Simulation summary

Calculations on PtSe2 (space group R-3m) with r2SCAN+rVV10 yield an atomic volume of 22.7 A^3/atom. As measured, PtSe2 (P-3m1) has a volume of 20.18 Å³/atom (diffraction). Calculations on Cd5SSe4 (space group I-4) with Stillinger-Weber (force field) yield a C44 of 37.72 GPa, a max. Γ phonon freq. (computed cell) of 346.4 cm^-1, a Poisson's ratio ν_H in the Hill approximation of 0.249, a longitudinal wave velocity of the polycrystalline aggregate of 4.213 km/s, a speed of sound (shear waves, polycrystal) of 2.434 km/s and a θ_D^el of 267.9 K. Calculations on cinnabar-type HgSe (space group P3221) (+3% biaxial strain in the (11-20) plane) with HSE06+D3(BJ) yield an atomic volume of 26.0 A^3/atom. When unstrained HgSe (F-43m) is measured, the volume is 28.07 Å³/atom (diffraction). Calculations on ordered Sn0.2Si0.3Ge0.5 (space group R3m) (sheared by +2.25% between the [0001] and [1-100] axes) with PET-OMAD-S (machine-learned potential) yield a strain energy of 0.999 meV/atom and a σ_shear of 0.574 GPa. With optB88-vdW, we obtain for ZnTi (space group P-6m2) a density of electronic states g(E) within roughly 0.2 eV on either side of the Fermi level of 0.868 states/eV per atom. Calculations on Al2SnSe (space group I-42d) (+2% (110) biaxial strain) with M08-SO yield a calculated VBM–CBM gap of 3.07 eV. With PET-MAD-S 1.6 (machine-learned potential), we obtain for ordered Mg0.2Hg0.8Te (space group R3m) a bulk modulus B_0 of 38 GPa. Calculations on Na2LiGaI4 (space group I4/mmm) with GGA-PBEsol yield a formation energy from the elements of -1.15 eV atom⁻¹. With GGA-PBEsol, we obtain for BaGeF6 (barium hexafluorogermanate) (space group R-3m) (remark: without LO-TO splitting) a highest Γ-point phonon frequency of 600 cm^-1. Calculations on Cu2ZnPbTe4 (space group I-42m) with GGA-PBEsol yield a bulk modulus B_0 of 50 GPa. With r²SCAN, we obtain for YPd2Si2 (space group I4/mmm) (using the ZrPd2Si2 cell parameters) a density of electronic states g(E) within roughly 0.2 eV on either side of the Fermi level of 0.501 states/eV per atom. With r²SCAN, we obtain for Nb2Pd (space group Fmmm) (-0.5% (100) biaxial strain) a largest Nb–ligand distance in the first coordination shell of 3.118 angstrom and a lattice strain Δd/d_0 of the (100) planes of 0.725 %.